DFT results

formula	space group	system	measured	functional	result
orthorhombic ordered Na0.5Rb0.5O	#44	-	-	MS-PBEl	calculated minimum direct band gap 2.480 eV
monoclinic AlWO4	#12	-	-	r2SCAN0	calculated minimum direct band gap 3.361 eV
orthorhombic Ga2LuN3	#44	-	-	DD-PBE0	calculated minimum direct band gap 3.390 eV
BaPb2V6O18	C2	+3% shear strain between [001] and [010]	-	DFT-PBEsol	calculated minimum direct band gap 2.562 eV
orthorhombic Mg3SSe2	#71	-	-	hybrid DFT (HSE06)	calculated minimum direct band gap 2.902 eV
rutile GeO2	P42/mnm	-0.8% uniaxial strain along [001]	unstrained GeO2 (rutile, P42/mnm): band gap 4.68 eV	TASK	calculated minimum direct band gap 3.229 eV
chalcopyrite-type zinc tin phosphide	-	at 3 GPa	ZnSnP2 (I-42d) at ambient pressure: band gap 1.66 eV (298 K, direct)	DFT (r2SCAN)	calculated minimum direct band gap 1.461 eV
tetragonal Bi2Ca4O	#139	-	-	EV93	calculated minimum direct band gap 1.169 eV
trigonal Rb3ClBr2	#164	on the lattice of Cs3ClBr2	-	DFT-PBEsol	calculated minimum direct band gap 3.990 eV
rhombohedral Ga2Tl2SSe3	#160	-	-	HSE06+D3(BJ)	calculated minimum direct band gap 0.727 eV; hole effective mass (harmonic mean over directions) 0.356 m0
ZnAl2SnN4	I-4	on the lattice of ZnGa2SnN4	-	DFT (r2SCAN)	calculated minimum direct band gap 1.982 eV
3R-tungsten disulfide	#160	+4.5% shear strain between [1-100] and [11-20]	unstrained WS2 (3R, R3m): smallest direct gap 2.06 eV (77 K, A exciton transition energy, exciton binding not added)	DFT (LDA)	calculated minimum direct band gap 1.805 eV
wurtzite aluminum nitride	-	+4.5% shear strain between [1-100] and [11-20]	unstrained AlN (wurtzite, P63mc): band gap 6.2 eV (300 K, direct)	r2SCANh	calculated minimum direct band gap 5.630 eV
monoclinic ordered Sn0.75Ge0.25Se	#6	-1.5% uniaxial strain along [010]	-	DFT (r2SCAN)	calculated minimum direct band gap 1.200 eV
tetragonal YBaTe2F	#123	-	-	PBEsol0	calculated minimum direct band gap 2.106 eV
monoclinic PtSeSO8	#8	+0.8% biaxial strain in the (010) plane	-	HISS	calculated minimum direct band gap 4.642 eV
Ga3B4P7	I-4m2	-	-	DFT-PBEsol	calculated minimum direct band gap 0.260 eV
tetragonal Al4SbAsBi2	#82	on the lattice of Ga4SbAsBi2	-	DFT (r2SCAN)	calculated minimum direct band gap 0.950 eV
hexagonal CdLiSb	#186	-	-	hybrid DFT (HSE06)	calculated minimum direct band gap 0.672 eV
rhombohedral ordered InSe0.75S0.25	#160	-1% uniaxial strain along [11-20]	-	HSE06+D3(BJ)	calculated minimum direct band gap 1.311 eV; strain-induced change in total energy 0.572 meV per atom; uniaxial stress σ (positive in tension) -0.674 GPa
Sr2HgO2Cl2	C2/m	+1% biaxial strain in the (001) plane	-	hybrid DFT (HSE06)	calculated minimum direct band gap 5.292 eV
MgGeN2	R-3m	-	MgGeN2 (Pna21): band gap 4.28 eV (film, optical transmittance)	TASK	calculated minimum direct band gap 4.364 eV